First-principles data

SrMoO3 in Imma, No. 74 (ε_[001] = +1.5%, uniaxial) was studied in PET-OMat-S (machine-learned potential), where its mean atomic volume equals 13.3 Å³/atom. NbW in Amm2, No. 38 (ε_[001] = -0.8%, uniaxial) was studied in MACE-MPA-0 (machine-learned potential), where its mean atomic volume equals 17.0 Å³/atom. In5Al3P4Sb4 in R3m, No. 160 ((0001) plane strained biaxially by -0.8%) was studied in r²SCAN, where its mean atomic volume equals 27.8 Å³/atom. Within r²SCAN, Y6ScInN8 in C2/m, No. 12 ((001) plane strained biaxially by +1%) is found to have a mean atomic volume of 14.2 Å³/atom. Within EAM (force field), D019 WCo3 ((0001) plane strained biaxially by -2.4%) is found to have a mean atomic volume of 11.7 Å³/atom. When unstrained WCo3 (P63/mmc) is measured, the volume is 11.69 Å³/atom (diffraction). Within vdW-DF-cx, 2H-MoTe2 in P63/mmc is found to have a mean atomic volume of 25.5 Å³/atom. In the lab, it shows a volume of 24.96 Å³/atom (diffraction). Cu7S5SeTe in R3m, No. 160 (external pressure of 12 GPa) was studied in r²SCAN, where its mean atomic volume equals 16.5 Å³/atom. Within rev-vdW-DF2, MoOBr2 in C2/m, No. 12 is found to have a mean atomic volume of 21.5 Å³/atom.